Compound & Symmetry & System & Functional & Result & expt. \\
\hline
AgScSe$_{2}$ & P4$_{2}$/m, no. 84 & - & LAK & E$_{f}$ -1.1 eV per atom & - \\
Ti2Mn2Ni2GaAl & P-4m2 & - & r2SCAN meta-GGA & single-crystal elastic constant C44 121.8 GPa; isotropic Poisson ratio (VRH) 0.250; longitudinal sound speed in the polycrystalline material 6.959 km/s; speed of sound (shear waves, polycrystal) 4.017 km/s; elastic-constant Debye temperature T$_{D}$ 573.6 K & - \\
VNbO$_{5}$ & P4/nmm, no. 129 & - & TPSS & calculated band-gap energy 1.5 eV & - \\
WFe$_{3}$Si$_{2}$ & P4/mmm, no. 123 & at a pressure of 3 GPa & PBEsol+DMFT & long-time d-shell moment in the paramagnet (maximum over sites) 0.168 μ_B; max. instantaneous d moment 1.640 μ_B; quasiparticle mass renormalization 1.256 & - \\
Pb$_{4}$SnS$_{4}$Te & I4mm, no. 107 & [100] axis strained by +1%, remaining dimensions unchanged & HSE06 hybrid DFT & calculated E$_{g}$^dir 0.946 eV & - \\
CoNi$_{3}$Cu$_{2}$ & P3m1, no. 156 & - & PBEsol+DMFT & calculated band-gap energy 0.0 eV & - \\
Cu$_{3}$AsTe$_{4}$ & Pmn2$_{1}$, no. 31 & - & PET-MAD-S 1.6 (machine-learned potential) & mean atomic volume 27 Å³/atom & - \\
Ti$_{2}$TaSn & P4$_{2}$/mmc, no. 131 & +1% (001) biaxial strain & HLE17 & average DOS within approximately ±0.2 eV of the Fermi level 1.828 states/eV per atom & - \\
Ag2SnCl6 & R-3 & -3% biaxial strain in the (0001) plane & rev-vdW-DF2 & mean atomic volume 23 Å³/atom & - \\
VWTa2C4 & R-3m & - & SCAN & reflectivity at 589 nm 53.14 %; 589 nm refractive index 2.357; 589 nm extinction coefficient 2.975; 193 nm refractive index 2.210; 193 nm extinction coefficient 2.336 & - \\
Bi$_{2}$RuFeO$_{6}$ & P4/mmm, no. 123 & at a pressure of 20 GPa & CHGNet 0.3.0 (machine-learned potential) & mean atomic volume 11 Å³/atom & - \\
Ti$_{2}$N$_{2}$BrI & Pmm2, no. 25 & constrained to the Hf$_{2}$N$_{2}$BrI lattice & HSE06+D3(BJ) & calculated band-gap energy 0.8 eV & - \\
Ta$_{5}$W$_{3}$ & R32, no. 155 & +2% strain applied along the [0001] axis & EAM (force field) & mean atomic volume 18 Å³/atom & - \\
Lu$_{6}$O$_{6}$SeS$_{2}$ & P$\bar{3}$1m, no. 162 & - & DFT (PBEsol) & G$_{H}$ 72.73 GPa; modulus of elasticity (Hill average) 184.5 GPa; single-crystal elastic constant C11 222.8 GPa; single-crystal elastic constant C12 97.67 GPa; single-crystal elastic constant C13 83.19 GPa & - \\
ZrTaCoSi$_{2}$ & I$\bar{4}$m2, no. 119 & - & WC & average DOS within approximately ±0.2 eV of the Fermi level 0.708 states/eV per atom; spin polarisation in the vicinity of the Fermi level -1.83 %; maximum local spin moment 1.067 μ_B & - \\
UAsTe & P4/nmm, no. 129 & +3% (001) biaxial strain & DFT (PBEsol) & net magnetization 0.7 μ_B/atom & unstrained UAsTe (I4/mmm): saturation moment per atom 0.43 μB (magnetization) \\